First-principles data

Formula; Space group; Case; Functional; Remark; Result; experimental value
GaB₂N₂Sb; P3m1; -; DFT-LDA; -; average DOS within approximately ±0.2 eV of the Fermi level 0.157 states/eV per atom; -
SnSSe; Cc; -; PBE+D3(BJ); -; V/N 28.2 A^3/atom; -
GaAl₂BAs₄; Cm; under 1 GPa pressure; GGA-PBE; -; V/N 21.3 A^3/atom; -
Nb₂Cr₂CN; P4mm; -; PW91; -; calculated band-gap energy 0.00 eV; -
TaWC₂; Pmm2; -; GGA-PBEsol; -; ΔH_f -0.22 eV atom⁻¹; -
Zr2GaBiTe2; P-4m2; -; GGA-PBEsol; -; ΔH_f -0.72 eV atom⁻¹; -
InAlO₃; R3c; under biaxial strain of +1.5% in the (0001) plane; HSE06@PBE; -; calculated lowest direct bandgap 3.860 eV; -
SnCdSeTe; Pm; constrained to the SnGeSeTe lattice; DFT-LDA; doubtful; "average DOS within approximately ±0.2 eV of the Fermi level 0.220 states/eV per atom; mean magnitude of the group velocity on the Fermi surface 6.360 10⁵ m/s"; -
Hf₂N₂S; P3̄m1; -; GGA-PBE; -; ΔH_f -1.69 eV atom⁻¹; -
Sr₂SnTiO₆; Pmm2; -; GGA-PBE; -; V/N 13.1 A^3/atom; -
TaMo₃S₅Se₃; Pm; [001] axis strained uniaxially by +0.75%; optB88-vdW; -; "average DOS within approximately ±0.4 eV of the Fermi level 0.228 states/eV per atom; elastic strain energy 0.152 meV per atom; uniaxial stress (tension positive) 0.347 GPa"; -
Hf₂Sn₂PI; P4mm; -; optB86b-vdW; doubtful; average DOS within approximately ±0.2 eV of the Fermi level 0.254 states/eV per atom; -
Pt₂Si₃; P6₃/mmc; -; GGA-PBE; -; "unit-cell parameter a 3.940 angstrom; length of lattice vector c 12.10 angstrom; mass density 9.685 g/cm3; mean NN distance 2.478 angstrom; shortest bond length from Pt to its first coordination sphere 2.433 angstrom; d_max from Pt to its first coordination shell 2.737 angstrom"; Pt2Si3 (P63/mmc): a = 3.841, c = 11.924 Å (film, X-ray diffraction)
Hf₂SnSiO₈; P1̄; under biaxial strain of -1% in the (010) plane; GGA-PBEsol; -; V/N 10.9 A^3/atom; -
zinc-blende CdSe; F-43m; -1% biaxial strain in the (001) plane; GGA-PBE; -; electron effective mass 0.05 mₑ; CdSe (F-43m): electron mass 0.119 m_e (film, doped, 10.5 nm, 4.2 K, cyclotron resonance)
Sb₃B₅N₈; P3m1; -; PBE+D3(BJ); -; "mass density 4.672 g/cm3; mean NN distance 1.781 angstrom; unit-cell parameter a 2.750 angstrom; length of lattice vector c 28.83 angstrom; mean radius of the first coordination shell around the antimony site 2.157 angstrom"; -
magnesium metastannate (MgSnO₃); R32; -; vdW-DF-cx; doubtful: it includes the strain energy of another functional's geometry; ΔH_f -2.19 eV atom⁻¹; -
NbTi₃Si₈; Pmm2; [100] axis strained uniaxially by -2%; GGA-PBEsol; -; V/N 14.0 A^3/atom; -
PbSnS2; R-3m; -; GGA-PBE; -; "shear modulus (VRH average) 30.95 GPa; Young's modulus (Voigt–Reuss–Hill average) 77.67 GPa; stiffness matrix element C11 91.79 GPa; stiffness matrix element C12 27.31 GPa; stiffness matrix element C13 39.26 GPa; stiffness matrix element C33 79.89 GPa"; -
LiNbO3-type GaFeO3; R3c; -; SCAN; not the ground state; magnetization M 1.00 μB/atom; GaFeO3 (orthorhombic Pc2_1n, Pna21): saturation moment per atom 0.09 μB (ceramic, 5 K, vibrating sample magnetometry)
Sn₂Si₃Ge₅; I4̄m2; -; PET-MAD-S 1.6 (machine-learned potential); -; V/N 24.1 A^3/atom; -
Mn₃Cu₃O₈; R3̄m; -; PBE+U; -; V/N 10.7 A^3/atom; -
SnSiGe₂; P4̄m2; [001] axis strained uniaxially by +1.2%; GGA-PBE; -; "unit-cell parameter a 4.155 angstrom; length of lattice vector c 11.98 angstrom; mass density 4.688 g/cm3; mean NN distance 2.539 angstrom; shortest bond length from Sn to its first coordination sphere 2.641 angstrom; d_max from Sn to its first coordination shell 2.652 angstrom"; -
Li2ZrN2; P-3m1; +1.5% uniaxial strain along [11-20]; GGA-PBEsol; -; ⟨ε_⊥⟩ -0.293 %; -
Cu₂GeO₄; I4̄2m; -; GGA-PBEsol; -; V/N 11.6 A^3/atom; -
W2Mo2Ru3Rh; Pm; -; PET-OMat-S (machine-learned potential); -; bulk modulus B 260 GPa; -
CdMgZn₂Se₄; P4̄2m; under biaxial strain of +1.6% in the (110) plane; GGA-PBEsol; -; electron effective mass 0.10 mₑ; -
wurtzite carborundum; -; under biaxial strain of +0.8% in the (101̄0) plane; PBE+D3; -; V/N 10.5 A^3/atom; unstrained SiC (P63mc): volume 10.34 Å³/atom (diffraction)
CoRhAl; P3m1; -; SevenNet-0 (machine-learned potential); -; V/N 13.5 A^3/atom; -
LiPtIn₂; Fm3̄m; -; GGA-PBE; -; V/N 18.0 A^3/atom; -
InGaN₂; P4̄m2; [001] axis strained uniaxially by +3%; DFT-LDA; -; "elastic strain energy 4.796 meV per atom; uniaxial stress (tension positive) 4.095 GPa"; -
NaSn₂As₂; R3̄m; (0001) biaxial strain, ε_∥ = +1.5%, ε_⊥ = 0; r²SCAN; -; "average DOS within approximately ±0.2 eV of the Fermi level 0.316 states/eV per atom; elastic strain energy 4.432 meV per atom; direction-averaged in-plane stress σ_ip (positive for tension) 1.763 GPa"; -